According to optB86b-vdW, LaSiI [P-3m1] has a density of 5.39 g/cm^3, an energy relative to the most stable decomposition products of -45 meV/atom and a DOS at E_F of 0.33 per eV per atom.
At the GGA-PBE level, NaBiS2 [#227] shows an atomic volume of 24.4 Å³/atom.
According to r2SCAN+D4, hexagonal Hg2NBr has a ΔE_f of 0.21 eV atom⁻¹. In the lab, Hg2NBr (phase not stated) shows a formation enthalpy of 15 kcal/mol.
At the GGA-PBE level, TaW2Co3P3 [#38] shows a calculated bandgap of 0.00 eV.
At the r2SCAN+rVV10 level, SnBrCl [#8] shows a density of 4.12 g/cm^3 and an E_coh of 3.01 eV atom⁻¹.
At the r2SCAN+U level, FeGeF6 [P-1] shows a calculated E_g^dir of 2.88 eV.
According to HSE06, CsLi(ClO4)2 [C2] has a calculated bandgap of 7.75 eV.
According to r²SCAN, Ba2CaLu2O6 [I4/mmm] has a ΔE_f of -3.29 eV atom⁻¹.
According to r²SCAN, Mn3AuN [#221] (remark: the magnetic order is undecided) has a largest local moment of 3.29 μ_B, a net magnetization of 1.98 T, a magnitude of the spin polarization at the Fermi level of 19 % and an E(lowest non-FM order) − E(FM) of 1.9 meV per magnetic atom.
At the r2SCAN+rVV10 level, CdTe [P63/mmc] shows an atomic volume of 27.9 Å³/atom. When CdTe (F-43m) is measured, the volume is 34.01 Å³/atom (diffraction).
According to GGA-PBE, RbYTe2 [R-3m] has a ΔE_f of -1.41 eV atom⁻¹.
According to r2SCAN+U fit to orders, mean field, ordered NiBr0.5Cl1.5 [#166] (transition: Curie) has a Curie temperature T_C in the mean-field approximation (energy-mapping method) of 59 K.